Calculated properties

Q: What does HSE give for Ra4TiO6 (Cmcm)?
A: The calculated electronic band gap is 3.5 eV.

Q: What does r²SCAN+U give for La4Zn3O9 (Cc)?
A: The calculated electronic band gap is 1.7 eV.

Task: estimate the r²SCAN+D4 result for LiB20N20 (P2/m).
Answer: calculated electronic band gap 0.0 eV

Q: What does HSE give for sodium metaphosphate (P-1)?
A: The calculated electronic band gap is 7.2 eV.

Q: What does r²SCAN give for CaNi4Ga6 (P-6m2)?
A: The calculated electronic band gap is 0.0 eV.

Q: What does r²SCAN+rVV10 give for Hg2ScIn3Sn2S12 (C2/m)?
A: The calculated electronic band gap is 1.4 eV.

Task: estimate the DD-RSH-CAM with spin-orbit coupling result for lithium thiogallate (P3m1).
Answer: calculated electronic band gap 2.6 eV
Measurements on LiGaS2 (orthorhombic Pna21) find a band gap of 4.15 eV (single crystal, optical absorption).

Q: What does r²SCAN give for Mg3TaN4 (I4/mmm)?
A: The calculated electronic band gap is 0.0 eV.

Q: What does HSE give for La2PtO4 (I4/mmm)?
A: The calculated electronic band gap is 0.8 eV.

Q: What does DD-r²SCANH with spin-orbit coupling give for Tl2TiO5 (Pnma)?
A: The calculated electronic band gap is 2.2 eV.

Q: What does evGW0 give for Mg16NiTi15O48 (R3)?
A: The calculated electronic band gap is 3.5 eV.

Q: What does r²SCAN give for minium (red lead)?
A: The calculated electronic band gap is 1.5 eV.
Experiment gives it a band gap of 2.14 eV (red lead).